Calculated properties

HSE06@PBE predicts that a two-dimensional crystal of ordered W0.5Mo0.5O3 [Pmn2_1, no. 31] (1 layer) has a calculated E_gap of 2.7 eV.
DFT-PBEsol gives the (111) surface of L12 TaCo3 [Pm-3m] (6.2 Å film) a calculated E_gap of 0.0 eV.
revPBE predicts that Hg2La [P6/mmm, no. 191] has a calculated E_gap of 0.0 eV.
DFT-HSE06 gives a sheet of MoSeTe [Pnma] (3 layers) a calculated E_gap of 1.5 eV.
DFT-PBEsol predicts that the (010) surface of AlNbO4 [Pbcn] (5.6 Å film) has a calculated E_gap of 3.9 eV.
HSE06@PBE predicts that ordered In0.5Ga0.25Al0.25P [Cm, no. 8] has a calculated E_gap of 2.0 eV. When In0.5Ga0.25Al0.25P (alloy, F-43m) is measured, the band gap is 2.25 eV (disordered alloy, at direct-indirect crossover composition).
DFT-r2SCAN gives 2H-SSeW a calculated E_gap of 1.1 eV. When SSeW (P3m1) is measured, the optical gap is 1.89 eV (film, 1 layer, 4 K, reflectance contrast and photoluminescence).
vdW-DF-cx predicts that 2H-molybdenum ditelluride has a calculated E_gap of 0.7 eV. As measured, it has a band gap of 1.0 eV (2H).
DFT (LDA) predicts that BaIPSr(11-20) surface [R3m, no. 160] (4.6 Å film) has a calculated E_gap of 1.3 eV.
DFT-PBE gives Mo2N2RuTi(100) surface [Imm2, no. 44] (4.2 Å film) a calculated E_gap of 0.0 eV.
DFT-PBE gives aluminum nitride(11-20) surface (6.3 Å film) a calculated E_gap of 2.8 eV. Measurements on bulk AlN (2H, P63mc) find a band gap of 6.2 eV (300 K).
r2SCAN+rVV10 gives PtS2 [P-3m1] (remark: doubtful: so small a gap may close between the k-points) a calculated E_gap of 0.1 eV. In experiments on PtS2 (P-3m1), the band gap is 0.95 eV.
HSE06@PBE gives ordered Sn0.5Ge0.5S(010) surface [Cm, no. 8] (7.8 Å film) a calculated E_gap of 1.4 eV.
DFT-HSE06 predicts that HfMo2SeTe7W [Pm, no. 6] has a calculated E_gap of 0.0 eV.
AM05 predicts that KNiS2 [C2/c, no. 15] has a calculated E_gap of 0.0 eV.
HSE06@PBE predicts that wurtzite indium phosphide(10-10) surface [P6_3mc, no. 186] (14.6 Å film) has a calculated E_gap of 1.4 eV. When InP (P63mc) is measured, the band gap is 1.42 eV (nanostructure, 300 K, photoluminescence).